Calculated properties

* TiSTe, sheet, +3% biaxial strain in its plane: PET-OMAD-S (machine-learned potential) E(ε) − E(0) 14.94 meV atom⁻¹, mean in-plane 2D stress (positive = tensile) 2.073 N/m
* Mn₂SiO₅ (space group Cmc2₁): r2SCAN largest local magnetic moment (spin contribution) 3.850 μB
* PbCaSn2O6 (space group P4/mmm), at 4 GPa: PBE lattice parameter a 4.060 angstrom, c-axis length 8.124 angstrom, volumetric mass density 7.199 g/cm^3, average nearest-neighbor distance ⟨dNN⟩ 2.190 angstrom, d_min(Sn–first shell) 2.011 angstrom, maximum first-shell bond length around tin 2.051 angstrom
* CSi₅N₈ (space group F-43m): PET-OMAD-S (machine-learned potential) V/N 7.7 A^3/atom
* La2NiTiO6 (space group P4/mmm), at 6 GPa: PBE+U mean density of states in a window of roughly ±0.2 eV centred on EF 0.032 states/eV per atom, spin polarization near the Fermi level 47.11 %, largest local magnetic moment (spin contribution) 1.804 μB [experiment: La2NiTiO6 (P21/c) at ambient pressure: ordered moment = 2.05 μB (for Ni, 1.5 K, neutron powder diffraction)]
* ordered GaAs₀.₈Sb₀.₂ (space group Cm): PBEsol (remark: doubtful: the gap is so narrow that the bands may be crossed or inverted) computed E_gap 0.12 eV
* GaVC₂ (space group R3m): PET-MAD-S 1.6 (machine-learned potential) V/N 12.0 A^3/atom
* CsPbBr3 (space group I4/mcm): PET-MAD-S 1.6 (machine-learned potential) formation energy from the elements -1.62 eV per atom
* Mn₅S₈ (space group C2/m): PBEsol formation energy from the elements -0.65 eV per atom
* SrPbTi2O6 (space group P4/mmm), at 9 GPa: PBE (remark: doubtful) CBM effective mass 0.62 m_0
* MnCoPtNi (space group Pmmm): LDA net spin moment 0.99 Bohr magnetons per atom
* L12 Pt₃Ga: MACE-MPA-0 (machine-learned potential) formation energy from the elements -0.44 eV per atom [experiment: formation enthalpy = -165 kJ/mol, or -0.428 eV/atom (powder, direct synthesis calorimetry at 1373 K)]
* CsRbCl2 (space group P4/mmm), -1% biaxial strain in the (001) plane: PBE+D3(BJ) computed E_gap 4.95 eV
* WRuS4 (space group P21/c), at 5 GPa: WC mean density of states in a window of roughly ±0.4 eV centred on EF 0.624 states/eV per atom
* GeS, sheet, biaxial in-plane strain ε = -0.5%: PBE CBM depth below vacuum 3.37 eV
* ordered In₀.₇₅Ga₀.₂₅Se (space group P3m1), (11-20) plane strained biaxially by +0.5%: PBE+D3(BJ) lattice parameter a 3.975 angstrom, c-axis length 16.68 angstrom, volumetric mass density 5.332 g/cm^3, average nearest-neighbor distance ⟨dNN⟩ 2.618 angstrom, d_min(Se–first shell) 2.539 angstrom, maximum first-shell bond length around selenium 2.649 angstrom